Computed values

When pyrite-type MgSe2 is calculated with r2SCAN meta-GGA, the static dielectric constant used in the polaron calculation is 10.1.
Measurements on TeO2 (P41212) find a band gap of 3.58 eV (powder, 295 K, diffuse reflectance). When tellurium dioxide [P3121] is calculated with DD-r2SCANH with spin-orbit coupling, the computed band gap is 4.23 eV.